Compound, Symmetry, System, Method, Result, experiment
Ti2CSi, "R-3m, No. 166", -, DFT-PBEsol, D_calc 4.418 g/cm^3; average nearest-neighbor distance 2.250 Å; lattice parameter a 3.026 Å; unit cell dimension c 19.31 Å; mean distance d_avg of the 3 nearest atoms from the Ti site 2.101 Å, -
BaPbIrO4, "I4mm, No. 107", -, DFT-PBEsol, D_calc 9.853 g/cm^3; average nearest-neighbor distance 2.155 Å; lattice parameter a 3.951 Å; unit cell dimension c 12.97 Å; mean distance d_avg of the 9 nearest atoms from the Pb site 2.683 Å, -
WVO4, "Cmmm, No. 65", -, DFT-PBE, D_calc 7.614 g/cm^3; average nearest-neighbor distance 1.967 Å; lattice parameter a 6.644 Å; b lattice parameter 6.853 Å; unit cell dimension c 2.862 Å; mean distance d_avg of the 6 nearest atoms from the W site 1.997 Å, -
Ag2PdSn, P3m1, -, DFT-r2SCAN, D_calc 9.831 g/cm^3; average nearest-neighbor distance 2.782 Å; lattice parameter a 3.105 Å; unit cell dimension c 8.917 Å; mean distance d_avg of the 12 nearest atoms from the Pd site 2.940 Å, -
InGa3Sb4, "P-43m, No. 215", -, DFT-PBE, D_calc 5.335 g/cm^3; average nearest-neighbor distance 2.723 Å; lattice parameter a 6.320 Å; mean distance d_avg of the 4 nearest atoms from the Sb site 2.738 Å, -
Sc2InAl3Cd3O12, "Cm, No. 8", -, DFT-r2SCAN, D_calc 5.360 g/cm^3; average nearest-neighbor distance 1.980 Å; lattice parameter a 5.723 Å; b lattice parameter 9.915 Å; unit cell dimension c 9.101 Å; angle between the a and c axes of the conventional cell 102.1 degrees, -
orthorhombic BaF2, Pnma, -, DFT-PBEsol, D_calc 5.561 g/cm^3; average nearest-neighbor distance 2.606 Å; b lattice parameter 4.013 Å; mean distance d_avg of the 7 nearest atoms from the Ba site 2.648 Å, density 5.409 g/cm³ (orthorhombic)
Mg5S4Te, "I4/m, No. 87", -, DFT-PBEsol, D_calc 3.285 g/cm^3; average nearest-neighbor distance 2.538 Å; lattice parameter a 8.423 Å; unit cell dimension c 5.377 Å; mean distance d_avg of the 6 nearest atoms from the Mg site 2.676 Å, -
Zn2Hg6SeSTe6, R3m, -, DFT-PBEsol, D_calc 7.425 g/cm^3; average nearest-neighbor distance 2.595 Å; lattice parameter a 8.885 Å; unit cell dimension c 21.70 Å; mean distance d_avg of the 4 nearest atoms from the Zn site 2.590 Å, -
rocksalt GeTe, -, -, DFT-r2SCAN, D_calc 6.242 g/cm^3; average nearest-neighbor distance 2.986 Å; lattice parameter a 5.973 Å; mean distance d_avg of the 6 nearest atoms from the Te site 2.986 Å, "density 6.14 g/cm³ (halite), a = 6.01 Å (β, rock-salt, high-temperature phase, stable above 630-700 K)"
CdZnSe2, "P3m1, No. 156", -, DFT-PBEsol, D_calc 5.522 g/cm^3; average nearest-neighbor distance 2.493 Å; lattice parameter a 4.129 Å; unit cell dimension c 6.839 Å; minimum nearest-neighbour distance for Cd 2.598 Å, -
MgZnO2, "P4/mmm, No. 123", -, DFT-PBEsol, D_calc 4.734 g/cm^3; average nearest-neighbor distance 2.047 Å; lattice parameter a 3.855 Å; unit cell dimension c 2.872 Å; mean distance d_avg of the 4 nearest atoms from the Zn site 1.928 Å, -
AgGaSSe, P-6m2, -, r2SCAN+D3(BJ), D_calc 4.933 g/cm^3; average nearest-neighbor distance 2.400 Å; lattice parameter a 3.877 Å; unit cell dimension c 14.93 Å; mean distance d_avg of the 4 nearest atoms from the Ag site 2.474 Å, -
Hg5S3Se2, "Cm, No. 8", -, DFT-PBEsol, D_calc 7.822 g/cm^3; average nearest-neighbor distance 2.564 Å; lattice parameter a 14.03 Å; b lattice parameter 4.227 Å; unit cell dimension c 10.35 Å; angle between the a and c axes of the conventional cell 119.6 degrees, -
AlB5N4Sb2, Cm, -, DFT-PBEsol, D_calc 3.803 g/cm^3; average nearest-neighbor distance 1.630 Å; lattice parameter a 15.53 Å; b lattice parameter 2.718 Å; unit cell dimension c 9.866 Å; angle between the a and c axes of the conventional cell 127.1 degrees, -
perovskite-type RbNbO3, "Amm2, No. 38", -, DFT-PBEsol, D_calc 5.595 g/cm^3; average nearest-neighbor distance 2.081 Å; lattice parameter a 3.984 Å; b lattice parameter 5.794 Å; unit cell dimension c 5.821 Å; mean distance d_avg of the 12 nearest atoms from the Rb site 2.877 Å, "a = 3.994, b = 5.822, c = 5.865 Å (orthorhombic perovskite, single crystal, 293 K, single-crystal XRD, on the paper's own axes)"
inverse perovskite Sc3AlC, -, -, DFT-PBEsol, D_calc 3.238 g/cm^3; average nearest-neighbor distance 2.419 Å; lattice parameter a 4.467 Å; mean distance d_avg of the 2 nearest atoms from the Sc site 2.234 Å, a = 4.48 Å (perovskite)
ScY2O4Cl, "P4/mmm, No. 123", -, DFT-PBE, D_calc 4.138 g/cm^3; average nearest-neighbor distance 2.325 Å; lattice parameter a 3.826 Å; unit cell dimension c 8.832 Å; mean distance d_avg of the 8 nearest atoms from the Sc site 2.308 Å, -
MgCr4S6, "R-3, No. 148", -, DFT-PBEsol, D_calc 4.265 g/cm^3; average nearest-neighbor distance 2.352 Å; lattice parameter a 5.877 Å; unit cell dimension c 16.58 Å; mean distance d_avg of the 6 nearest atoms from the Cr site 2.387 Å, -
MgMn2Se4, Fd-3m, spins alternating (001) planes, DFT (LDA), D_calc 5.358 g/cm^3; average nearest-neighbor distance 2.441 Å, -
As2Sb2Se3Te3, "Cm, No. 8", -, PBE+D3(BJ), D_calc 6.297 g/cm^3; average nearest-neighbor distance 2.667 Å; lattice parameter a 14.19 Å; b lattice parameter 3.985 Å; unit cell dimension c 9.509 Å; angle between the a and c axes of the conventional cell 96.31 degrees, -
Ge4SSe3, "Cm, No. 8", -, r2SCAN+rVV10, D_calc 5.064 g/cm^3; average nearest-neighbor distance 2.491 Å; lattice parameter a 8.979 Å; b lattice parameter 7.518 Å; unit cell dimension c 11.76 Å; angle between the a and c axes of the conventional cell 112.4 degrees, -
Pb2SeTe, "R-3m, No. 166", -, DFT-PBEsol, D_calc 8.391 g/cm^3; average nearest-neighbor distance 3.099 Å; lattice parameter a 4.430 Å; unit cell dimension c 21.69 Å; mean distance d_avg of the 6 nearest atoms from the Pb site 3.134 Å, -
Nb2S5, "Pmmn, No. 59", -, DFT-PBEsol, D_calc 3.048 g/cm^3; average nearest-neighbor distance 2.254 Å; lattice parameter a 4.565 Å; b lattice parameter 14.50 Å; unit cell dimension c 5.699 Å; avg. 1NN shell distance (S site) 2.381 Å, -
HfTa3O8, "C2/m, No. 12", -, DFT-r2SCAN, D_calc 9.822 g/cm^3; average nearest-neighbor distance 2.024 Å; lattice parameter a 9.833 Å; b lattice parameter 5.972 Å; unit cell dimension c 4.891 Å; angle between the a and c axes of the conventional cell 90.61 degrees, -
K2NiF4-type Sr2CrO4, -, -, DFT-PBE, D_calc 5.236 g/cm^3; average nearest-neighbor distance 2.105 Å; lattice parameter a 3.809 Å; unit cell dimension c 12.73 Å; mean distance d_avg of the 6 nearest atoms from the Cr site 1.935 Å, "a = 3.819, c = 12.505 Å (powder XRD)"
Pb2SnHf3O9, "P-3m1, No. 164", -, DFT-r2SCAN, D_calc 9.511 g/cm^3; lattice parameter a 5.841 Å; mean distance d_avg of the 6 nearest atoms from the Hf site 2.068 Å, -
half-Heusler ErNiBi, "F-43m, No. 216", -, DFT-PBEsol, D_calc 11.08 g/cm^3; average nearest-neighbor distance 2.766 Å; lattice parameter a 6.388 Å; mean distance d_avg of the 4 nearest atoms from the Er site 2.766 Å, "a = 6.386 Å (polycrystal, powder X-ray diffraction)"
V6SnSb, "Pm-3, No. 200", under biaxial strain of -2% in the (110) plane, DFT-PBE, D_calc 7.632 g/cm^3; average nearest-neighbor distance 2.498 Å; minimum first-shell distance around V 2.387 Å; longest V bond length in the first coordination shell 3.106 Å; out-of-plane strain ε_⊥ for the (110) orientation 2.146 %, -
MgZnGa4O8, F-43m, -, DFT-PBEsol, D_calc 5.658 g/cm^3; average nearest-neighbor distance 1.978 Å; lattice parameter a 8.354 Å; mean distance d_avg of the 6 nearest atoms from the Ga site 1.999 Å, -
Li2PbIn, "P4/mmm, No. 123", -, DFT-PBE, D_calc 6.551 g/cm^3; average nearest-neighbor distance 3.026 Å; lattice parameter a 5.020 Å; unit cell dimension c 3.379 Å; mean distance d_avg of the 8 nearest atoms from the In site 3.026 Å, -
ZrP2, "P6/mmm, No. 191", -, DFT-PBE, D_calc 5.150 g/cm^3; average nearest-neighbor distance 2.551 Å; lattice parameter a 4.105 Å; unit cell dimension c 3.384 Å; mean distance d_avg of the 3 nearest atoms from the P site 2.370 Å, ZrP2 (Pnma): density 5.098 g/cm³ (X-ray)